DFT results

Task: estimate the DFT-PBE result for trigonal CdZnSSe [P3m1, No. 156].
Answer: lowest optical phonon at the zone centre (negative if imaginary) 45.49 cm⁻¹

Q: What does PET-OMat-S+D3(BJ) (machine-learned potential) give for Al4P3As [P-4m2] (+0.75% biaxial strain in the (001) plane)?
A: The energy relative to the unstrained cell is 0.874 meV/atom and the mean in-plane stress, positive in tension is 0.885 GPa.

Q: What does PET-OMat-S (machine-learned potential) give for SnSi7C4Ge4 [P3m1] (-1.6% biaxial strain in the (0001) plane)?
A: The energy relative to the unstrained cell is 4.303 meV/atom and the mean in-plane stress, positive in tension is -2.606 GPa.

Measurements on CsPbI3 (Pnma) find a formation enthalpy of -1.117 eV/atom (solution calorimetry in DMSO).
Q: What does TPSS give for α-CsPbI3 [Pm-3m]?
A: The formation energy is -1.12 eV per atom.

Task: estimate the DFT-PBE result for tetragonal KNa2PS4 [I-42m, No. 121] (remark: without LO-TO splitting).
Answer: highest zone-center phonon 515 cm⁻¹

Task: estimate the DFT-PBEsol result for trigonal CaH12O6Br2 [P321, No. 150] (ε_[0001] = +0.5%, uniaxial) (remark: without LO-TO splitting).
Answer: highest zone-center phonon 3514 cm⁻¹

Task: estimate the DFT-r2SCAN result for tetragonal Cu-Ir compound CuIr [P4/mmm, No. 123].
Answer: volume 13.1 Å³ per atom

Task: estimate the Stillinger-Weber (force field) result for orthorhombic Cd2ZnSeTe2 [Imm2, No. 44].
Answer: volume 29.9 Å³ per atom

Task: estimate the PBE+U result for GdPtGe3 [Cmmm].
Answer: lattice constant a 4.294 Å, lattice constant b 22.56 Å and lattice constant c 4.232 Å

Q: What does DFT-PBE give for PTaSi2 [R3m] (at 8 GPa)?
A: The density of states within about 0.2 eV of the Fermi level is 0.322 states/eV per atom and the mean Fermi velocity is 7.098 10⁵ m/s.

Q: What does DFT-PBE give for Mn2STe [Pm] (+0.75% uniaxial strain along [100])?
A: The largest spin moment on one atom is 3.764 μB, the energy relative to the unstrained cell is 0.193 meV/atom and the uniaxial stress, positive in tension is 0.321 GPa.

Q: What does PBE+U give for layered perovskite Sr2MoO4 [I4/mmm]?
A: The density of states within about 0.4 eV of the Fermi level is 0.344 states/eV per atom.

Q: What does DFT-PBE give for a sheet of InSe (+1% biaxial strain in its plane)?
A: The mean distance to the nearest neighbour is 2.685 Å, the height between the outermost atoms is 5.333 Å, the shortest distance from Se to its first shell of neighbours is 2.685 Å and the longest distance from Se to its first shell of neighbours is 2.685 Å.

In experiments on Fe0.5Ni0.5 (alloy, Fm-3m), the saturation moment per atom is 1.69 μB (experimental value quoted from Swartzendruber et al.).
Task: estimate the LDA (VWN) result for L10 FeNi [P4/mmm].
Answer: magnetic moment 1.54 μB per atom

Task: estimate the LDA (VWN) result for SnCdO2 [P4mm].
Answer: calculated smallest direct gap 1.092 eV

Task: estimate the EAM (force field) result for CoPtCu2 [P2/m].
Answer: bulk modulus 172 GPa

Task: estimate the DFT-PBE result for monoclinic Ag2GeO2 [C2/c, No. 15] (ε_[001] = +3%, uniaxial).
Answer: calculated smallest direct gap 1.606 eV

Q: What does DFT-PBEsol give for monoclinic aluminum tin oxide Al4SnO8 [C2/m, No. 12] ((001)-plane biaxial strain: -0.75%)?
A: The calculated band gap is 3.58 eV.

Task: estimate the PET-OMat-S (machine-learned potential) result for HfTa3C4 [Pmmm].
Answer: shear modulus (Hill average) 185.2 GPa and Young's modulus (Hill average) 458.3 GPa

Task: estimate the r²SCAN+rVV10 result for orthorhombic ordered W0.25Mo0.75Te2 [Pmm2, No. 25] (remark: doubtful).
Answer: electron effective mass 0.48 electron masses

Q: What does DFT-PBEsol give for trigonal Zn2Hg4S3Te3 [P3m1, No. 156]?
A: The density is 7.066 g/cm³, the mean distance to the nearest neighbour is 2.568 Å, the lattice constant a is 4.247 Å, the lattice constant c is 21.25 Å and the mean distance from the Zn site to its 4 nearest neighbours is 2.505 Å.

Q: What does DFT-HSE06 give for hexagonal rubidium copper selenide Rb5CuSe3 [P-62m, No. 189] (+3% biaxial strain parallel to (11-20), zero out-of-plane strain)?
A: The calculated smallest direct gap is 1.252 eV.

Task: estimate the DFT-PBEsol result for orthorhombic lead bismuth tantalum oxide Pb2BiTaO6 [Amm2, No. 38] (-2.25% biaxial strain parallel to (001), zero out-of-plane strain) (remark: doubtful).
Answer: hole mass (harmonic mean over directions) 0.592 m_e

Task: estimate the DFT (LDA) result for trigonal ordered CdSe0.5Te0.5 [P3m1, No. 156].
Answer: calculated band gap 0.00 eV

In experiments on unstrained PbGa2O4 (P1), the volume is 15.07 Å³/atom (diffraction).
Task: estimate the PET-OMat-S (machine-learned potential) result for monoclinic lead gallium oxide PbGa2O4 [Cc, No. 9] ((001)-plane biaxial strain: -0.75%).
Answer: volume 15.7 Å³ per atom

Task: estimate the optB88-vdW result for RuIrCo [Imm2].
Answer: magnetic moment 0.20 μB per atom

Experimentally, unstrained La2CuO4 (Cmce) has a volume of 13.58 Å³/atom (diffraction).
Q: What does DFT-PBE give for HTT lanthanum copper oxide ((001)-plane biaxial strain: +3%)?
A: The volume is 14.2 Å³ per atom.

Task: estimate the MACE-MPA-0 (machine-learned potential) result for hexagonal Na-Mg-Ta compound NaMg14Ta [P-6m2, No. 187].
Answer: shear modulus (Hill average) 18.08 GPa, Young's modulus (Hill average) 46.91 GPa, elastic constant C11 62.13 GPa, elastic constant C12 32.30 GPa, elastic constant C13 20.08 GPa and elastic constant C33 77.95 GPa

Task: estimate the DFT-HSE06 result for a two-dimensional (2D) nanosheet of Ge2SbAlS5 (in-plane ε_xx = ε_yy = +0.8%).
Answer: calculated band gap 1.00 eV

Task: estimate the DFT-PBE result for rhombohedral LiNiOS [R3m, No. 160] (at p = 16 GPa).
Answer: density of states within about 0.2 eV of the Fermi level 0.511 states/eV per atom and mean Fermi velocity 2.988 10⁵ m/s

Task: estimate the PET-OMat-S+D3(BJ) (machine-learned potential) result for monoclinic ordered MoSe1.75Te0.25 [Cm, No. 8].
Answer: formation energy -0.63 eV per atom

When LiBr (Fm-3m) is measured, the highest zone-centre phonon is 171 cm⁻¹ (film, 295 K, far-infrared transmission minimum).
Task: estimate the DFT-PBEsol result for NaCl-type lithium bromide (remark: without LO-TO splitting).
Answer: highest zone-center phonon 181 cm⁻¹